DFT results

We ran HSE06 hybrid DFT on Ti5Mn3Dy3Ca5O24 (P1) (remark: 4f moments left out) and found that its net spin moment is 0.30 μB per atom.
We ran r2SCAN+rVV10 on AlTi2N (P63/mmc) and found that its shear elastic modulus is 132 GPa and its Young's modulus (Y) is 315 GPa. Experimentally, it has a shear modulus of 124 GPa (MAX phase, hexagonal) and a Young's modulus of 286 GPa (MAX phase, hexagonal).
We ran r2SCAN meta-GGA on NaGaO2 (Pna21) and found that its Wulff shape flatness is 1.04 and its Wulff-averaged surface energy is 1.261 J/m2.
We ran the study of a defect (r2SCAN, against HSE06's band edges, with one trapped carrier's self-interaction removed) on N replacing S in Al2CS (I-42d) and found that its defect formation enthalpy at mid-gap E_F under the growth conditions most favourable to the defect is 2.25 eV.
When ScAsO4 (P2/c) (ISPIN = 1) is calculated with HSE06 hybrid DFT, the cell volume per atom is 10.2 Å^3/atom.
We ran the study of a defect (r2SCAN, against HSE06's band edges) on a S interstitial defect in cubic ZnSe and found that its defect formation enthalpy at mid-gap E_F under the growth conditions most favourable to the defect is 2.40 eV and its interstitial formation energy at mid-gap (elemental reference) is 2.14 eV.
We ran r2SCAN meta-GGA on BaPt (P63/mmc) and found that its density is 9.05 g/cm^3, its decomposition energy (negative if stable) is -44 meV per atom, its cohesive energy (E_coh) is 4.74 eV per atom and its density of states at the Fermi level is 0.25 per eV per atom.
We ran r2SCAN meta-GGA on Ti6O13H2 (C2/m) and found that its E_f is -2.98 eV per atom.
We ran r2SCAN meta-GGA on Cu2Ga2Te3S (C2) and found that its minimum swap energy ΔE_swap over pairs of unlike atoms is 0.84 eV.
When GdAgNa2Br6 (R-3) is calculated with HSE06 hybrid DFT, the calculated minimum direct band gap is 4.55 eV.
When Mg7Si8O24 (C2/m) is calculated with r2SCAN meta-GGA, the ε_∞ (r2SCAN) is 2.52.
We ran DFT (PBEsol) on Cu8Ge3 (C2/m) and found that its E_f is 0.00 eV per atom.
We ran DFT (PBEsol) on SnCu2BaSe4 (Ama2) and found that its cell volume per atom is 25.6 Å^3/atom. Experimentally, it has a volume of 26.37 Å³/atom (298 K, diffraction).
We ran r2SCAN+rVV10 on ScAlCO (P63mc) and found that its cell volume per atom is 11.5 Å^3/atom. As measured, ScAlCO (R-3m) has a volume of 11.55 Å³/atom (293 K, diffraction).
When Zn4Rh3Li (I4/mmm) is calculated with r2SCAN meta-GGA, the calculated E_gap is 0.00 eV.
When La5AsS4 (C2/m) is calculated with r2SCAN+rVV10, the E_f is -2.35 eV per atom.